formula & symmetry & case & method & result & measured \\
\hline
rock-salt zirconium nitride & #225 & - & PW91 & density of states within about 0.2 eV of the Fermi energy 0.343 states/eV per atom; mean Fermi velocity ⟨v$_F$⟩ 9.967 10⁵ m/s & - \\
Sn2Ge5Si & P3m1 & - & r²SCAN & density of states within about 0.2 eV of the Fermi energy 0.073 states/eV per atom & - \\
ZrTi$_3$Si$_4$ & #6 & +2.4% biaxial strain in the (100) plane, other dimensions held & GGA-PBE & density of states within about 0.2 eV of the Fermi energy 0.329 states/eV per atom; strain-induced change in total energy 18.21 meV per atom; average in-plane normal stress (+ tensile, − compressive) 7.325 GPa & - \\
rutile tungsten dioxide & #136 & - & AM05 & density of states within about 0.2 eV of the Fermi energy 0.296 states/eV per atom & - \\
delta-tungsten mononitride & - & +1.6% biaxial strain in the (0001) plane & GGA-PBE & density of states within about 0.2 eV of the Fermi energy 0.529 states/eV per atom; mean Fermi velocity ⟨v$_F$⟩ 6.807 10⁵ m/s; average in-plane normal stress (+ tensile, − compressive) 9.282 GPa & - \\
Be3In & P-6m2 & - & GGA-PBEsol & density of states within about 0.2 eV of the Fermi energy 0.310 states/eV per atom & - \\
PtPd$_2$NiSi$_2$ & #115 & -0.75% biaxial strain in the (100) plane & r²SCAN & density of states within about 0.2 eV of the Fermi energy 0.455 states/eV per atom & - \\
L12 Pd$_3$Fe & - & - & GGA-PBE & density of states within about 0.2 eV of the Fermi energy 0.915 states/eV per atom; mean Fermi velocity ⟨v$_F$⟩ 2.941 10⁵ m/s; spin polarization P close to the Fermi level -50.34 %; G$_{VRH}$ 66.47 GPa; isotropic Young's modulus in the Voigt–Reuss–Hill (VRH) scheme 176.3 GPa; elastic constant C$_{11}$ 223.7 GPa & C11 206 GPa (L12 ordered (Cu3Au type), 80 K) \\
Hf$_2$Ti$_3$N$_5$ & #12 & +1% biaxial strain in the (001) plane & r²SCAN & density of states within about 0.2 eV of the Fermi energy 0.405 states/eV per atom; strain-induced change in total energy 3.424 meV per atom; average in-plane normal stress (+ tensile, − compressive) 5.524 GPa & - \\
TiTaN2 & P-3m1 & - & GGA-PBE & density of states within about 0.2 eV of the Fermi energy 0.569 states/eV per atom; mean Fermi velocity ⟨v$_F$⟩ 3.387 10⁵ m/s; G$_{VRH}$ 198.8 GPa; isotropic Young's modulus in the Voigt–Reuss–Hill (VRH) scheme 484.9 GPa; elastic constant C$_{11}$ 521.6 GPa; elastic constant C$_{12}$ 132.6 GPa & - \\
NbSSe & P63mc & on the lattice of MoSSe & r²SCAN & density of states within about 0.2 eV of the Fermi energy 0.854 states/eV per atom & - \\
FePtPdNi & #47 & -3.6% biaxial strain in the (001) plane, other dimensions held & GGA-PBE & density of states within about 0.2 eV of the Fermi energy 0.846 states/eV per atom; mean Fermi velocity ⟨v$_F$⟩ 3.082 10⁵ m/s; spin polarization P close to the Fermi level -58.66 %; largest atomic spin magnetic moment 3.072 Bohr magnetons; strain-induced change in total energy 53.53 meV per atom; average in-plane normal stress (+ tensile, − compressive) -18.92 GPa & - \\
Si$_5$C$_3$Ge$_2$ & #8 & +3.6% uniaxial strain along [001] & PBE+D3 & density of states within about 0.2 eV of the Fermi energy 0.228 states/eV per atom & - \\
In$_2$GaNAs$_2$ & #156 & - & r²SCAN & density of states within about 0.2 eV of the Fermi energy 0.109 states/eV per atom & - \\
Ag & Im-3m & - & rSCAN & density of states within about 0.2 eV of the Fermi energy 0.269 states/eV per atom; mean Fermi velocity ⟨v$_F$⟩ 14.53 10⁵ m/s & - \\
BiAlN$_2$ & #123 & - & rSCAN & density of states within about 0.2 eV of the Fermi energy 0.174 states/eV per atom & - \\